GGA-PBEsol run on L12 MnNi3 (111), 6.2 Å thick layer finished: net spin moment = 1.34 μB/atom
PET-OMAD-S (machine-learned potential) run on InP (I-4m2), neutral vacancy on the phosphorus sublattice (V_P), In-rich chemical potentials, 32 atoms per supercell, biaxial ε∥ = +2% in (001) finished: defect formation enthalpy ΔHf = 1.98 eV
PBEsol+D3 run on gamma-GaSe (R3m), under +2% of biaxial strain in the (0001) plane finished: calculated width of the largest electronic gap close to EF = 0.256 eV, calculated occupied-unoccupied gap = 0.256 eV [experiment: unstrained GaSe (R3m): band gap = 2.0 eV]
GGA-PBE run on 2H-CuAlO2 (11-20) (P63/mmc), 5.8 Å thick layer finished: avg. NN distance rNN = 1.828 Å, film thickness (nucleus to nucleus) = 4.500 Å, shortest interatomic distance d_min = 1.780 Å